Calculated properties

| crystal | space group | system | theory | remark | result | expt. |
|---|---|---|---|---|---|---|
| La2SnO2 | I4/mmm, #139 | - | r2SCAN | - | lattice constant a 4.013 Å; lattice constant c 14.86 Å; density 5.945 g/cm³; mean distance to the nearest neighbour 2.640 Å | - |
| γ-InSe | R3m | -2.4% biaxial strain in the (10-10) plane | HSE06+D3 | - | lattice constant a 4.037 Å; lattice constant c 25.08 Å; density 5.553 g/cm³; mean distance to the nearest neighbour 2.626 Å; shortest distance from Se to its first shell of neighbours 2.625 Å; longest distance from Se to its first shell of neighbours 2.639 Å | unstrained InSe (rhombohedral, R3m): a = 4.015 Å, density 5.59 g/cm³ |
| SiGe5O12 | Cm, #8 | - | r2SCAN | - | lattice constant a 12.23 Å; lattice constant b 9.414 Å; lattice constant c 4.873 Å; density 3.758 g/cm³; mean distance to the nearest neighbour 1.700 Å; β of the conventional cell 113.2 ° | - |
| fcc NpH2 | - | - | PBEsol | not the ground state | lattice constant a 5.142 Å; density 11.68 g/cm³; mean distance to the nearest neighbour 2.227 Å; shortest distance from Np to its first shell of neighbours 2.227 Å; longest distance from Np to its first shell of neighbours 2.227 Å | a = 5.348 Å (cubic, 300 K), density 10.41 g/cm³ (fluorite) |
| orthorhombic Bi2Se3 | - | under uniaxial strain of +0.75% in the [010] direction | r2SCAN | - | lattice constant a 12.31 Å; lattice constant b 4.167 Å; lattice constant c 11.60 Å; density 7.308 g/cm³; mean distance to the nearest neighbour 2.771 Å; shortest distance from Se to its first shell of neighbours 2.713 Å | Bi2Se3 (Pnma): a = 11.83, b = 4.09, c = 11.62 Å (diffraction, on the paper's own axes); unstrained Bi2Se3 (R-3m): density 7.7 g/cm³ (293 K) |
| C8H8ClNO6 | P-1 | at 4 GPa | HSE06+D3 | - | lattice constant a 4.627 Å; lattice constant b 7.967 Å; lattice constant c 11.67 Å; density 2.022 g/cm³; mean distance to the nearest neighbour 1.162 Å; shortest distance from H to its first shell of neighbours 0.988 Å | - |
| Mn4Ni5 | I4/mmm, #139 | +1.5% (001) biaxial strain | PBEsol | not the ground state | lattice constant a 7.586 Å; lattice constant c 3.536 Å; density 8.377 g/cm³; mean distance to the nearest neighbour 2.459 Å; shortest distance from Ni to its first shell of neighbours 2.448 Å; longest distance from Ni to its first shell of neighbours 2.542 Å | - |
| SbP | C2/m, #12 | at 1 GPa | r2SCAN | - | lattice constant a 11.64 Å; lattice constant b 3.182 Å; lattice constant c 6.082 Å; density 4.713 g/cm³; mean distance to the nearest neighbour 2.384 Å; shortest distance from P to its first shell of neighbours 2.198 Å | - |
| Sn3Cl4Br2 | P-3m1, #164 | - | r²SCAN+rVV10 | - | lattice constant a 4.350 Å; lattice constant c 16.73 Å; density 3.984 g/cm³; mean distance to the nearest neighbour 2.895 Å | - |
| CrCo7 | P4/mmm, #123 | -3% (001) biaxial strain | PBEsol | doubtful | lattice constant a 4.753 Å; lattice constant c 3.558 Å; density 9.597 g/cm³; mean distance to the nearest neighbour 2.376 Å; shortest distance from Co to its first shell of neighbours 2.376 Å; longest distance from Co to its first shell of neighbours 2.447 Å | - |
| K2LaNb5O15 | P4/mbm | -3.6% biaxial strain in the (001) plane | r2SCAN | - | lattice constant a 12.17 Å; lattice constant c 3.975 Å; density 5.199 g/cm³; mean distance to the nearest neighbour 2.027 Å; shortest distance from O to its first shell of neighbours 1.873 Å; longest distance from O to its first shell of neighbours 1.997 Å | - |
| Gd2CN2O2 | P-3m1, #164 | +0.8% (0001) biaxial strain | PBEsol | - | lattice constant a 3.784 Å; lattice constant c 8.118 Å; density 6.374 g/cm³; mean distance to the nearest neighbour 1.826 Å; shortest distance from Gd to its first shell of neighbours 2.269 Å; longest distance from Gd to its first shell of neighbours 2.582 Å | unstrained Gd2CN2O2 (P-3m1): a = 3.781 Å (powder X-ray diffraction) |
| NiCu6Al | P4/mmm | - | r2SCAN | - | lattice constant a 3.600 Å; lattice constant c 7.142 Å; density 8.379 g/cm³; mean distance to the nearest neighbour 2.516 Å | - |
| ordered SbGaS0.5Se2.5 | Cm, #8 | under uniaxial strain of +1.5% in the [001] direction | HSE06+D3 | - | lattice constant a 19.96 Å; lattice constant b 3.713 Å; lattice constant c 6.988 Å; density 5.430 g/cm³; mean distance to the nearest neighbour 2.576 Å; shortest distance from Ga to its first shell of neighbours 2.475 Å | - |
| Na6AsPS8 | Pm, #6 | under uniaxial strain of -1% in the [001] direction | r2SCAN | - | lattice constant a 6.768 Å; lattice constant b 8.545 Å; lattice constant c 7.249 Å; density 1.982 g/cm³; mean distance to the nearest neighbour 2.330 Å; shortest distance from P to its first shell of neighbours 2.039 Å | - |
| Zr3Ta4C7 | R3m, #160 | -4.5% (0001) biaxial strain | r2SCAN | - | lattice constant a 3.080 Å; lattice constant c 57.07 Å; density 11.49 g/cm³; mean distance to the nearest neighbour 2.218 Å; shortest distance from C to its first shell of neighbours 2.188 Å; longest distance from C to its first shell of neighbours 2.307 Å | - |
| Cs3AuGe4 | Pmmn, #59 | -1.2% (001) biaxial strain | r2SCAN | - | lattice constant a 7.173 Å; lattice constant b 12.99 Å; lattice constant c 6.178 Å; density 5.112 g/cm³; mean distance to the nearest neighbour 2.954 Å; shortest distance from Ge to its first shell of neighbours 2.543 Å | Cs3AuGe4 (Pmmn): a = 7.179, b = 12.993, c = 6.122 Å (on the paper's own axes) |
| MoCo3SiGe3 | P1, #1 | at 5 GPa | r2SCAN | - | lattice constant a 4.628 Å; lattice constant b 4.644 Å; lattice constant c 4.654 Å; density 8.613 g/cm³; mean distance to the nearest neighbour 2.342 Å; shortest distance from Mo to its first shell of neighbours 2.426 Å | - |
| HgSiSe | P3m1, #156 | at 2 GPa | PBEsol | - | lattice constant a 3.646 Å; lattice constant c 5.393 Å; density 8.229 g/cm³; mean distance to the nearest neighbour 2.610 Å; shortest distance from Se to its first shell of neighbours 2.535 Å; longest distance from Se to its first shell of neighbours 2.535 Å | - |
| Ti3PtS8 | R-3m | - | r²SCAN+D3(BJ) | - | lattice constant a 6.791 Å; lattice constant c 17.61 Å; density 4.217 g/cm³; mean distance to the nearest neighbour 2.407 Å; shortest distance from Pt to its first shell of neighbours 2.406 Å; longest distance from Pt to its first shell of neighbours 2.406 Å | - |
| C4O2Se4 | P21/c, #14 | - | HSE06+D3 | - | lattice constant a 4.180 Å; lattice constant b 12.19 Å; lattice constant c 8.071 Å; density 3.219 g/cm³; mean distance to the nearest neighbour 1.500 Å; β of the conventional cell 96.39 ° | - |
| C10H12N2O4 | P-1, #2 | - | rVV10 | - | lattice constant a 4.888 Å; lattice constant b 6.292 Å; lattice constant c 8.046 Å; density 1.542 g/cm³; mean distance to the nearest neighbour 1.142 Å | a = 4.954, b = 6.419, c = 8.418 Å (single crystal, 294 K, single-crystal X-ray diffraction, on the paper's own axes) |
| Ca4Ni4Al | C2/m, #12 | +1.5% (010) biaxial strain | r2SCAN | - | lattice constant a 10.75 Å; lattice constant b 4.065 Å; lattice constant c 9.029 Å; density 3.740 g/cm³; mean distance to the nearest neighbour 2.596 Å; shortest distance from Ni to its first shell of neighbours 2.327 Å | - |
| Mg2SiO4 | P-3m1, #164 | - | HSE06 | - | lattice constant a 5.941 Å; lattice constant c 4.775 Å; density 3.201 g/cm³; mean distance to the nearest neighbour 1.767 Å; shortest distance from Si to its first shell of neighbours 1.614 Å; longest distance from Si to its first shell of neighbours 1.653 Å | Mg2SiO4 (phase not stated): density 3.21 g/cm³ (orthorhombic) |